Computed values

HfZr₂TiO₈ [P-42m, #111], biaxially strained by +0.75% in the (001) plane by DFT-PBE (remark: doubtful) => reciprocal of the direction-averaged inverse hole effective mass 2.411 m₀
HfZr5N6 [P-6m2], +1.2% biaxial strain in the (10-10) plane by DFT-r2SCAN => average volume per atom 12.2 Å3/atom
La5AlO9 [R3] by HSE06@PBE => computed band gap 5.97 eV
Cs₃ZnBr₅ [I4/mcm, #140] by DFT-r2SCAN => average volume per atom 39.6 Å3/atom
HfPdGe₂Si₂ [C2, #5], at 5 GPa by DFT (LDA) => electronic density of states near the Fermi level (within about 0.2 eV) 0.496 states/eV per atom
cubic BaZrO₃ [Pm-3m, #221], -1.2% [001] uniaxial strain by DFT (LDA) => computed band gap 2.99 eV [measured: unstrained BaZrO3 (cubic perovskite, Pm-3m): band gap 4.76 eV (UV-visible transmittance)]
Al2ScN3 [P3m1], on the lattice of Al2GaN3 by DFT-PBEsol => computed band gap 2.82 eV
Sr₂OCl₂ [Cmmm, #65] by DFT (LDA) => average volume per atom 22.3 Å3/atom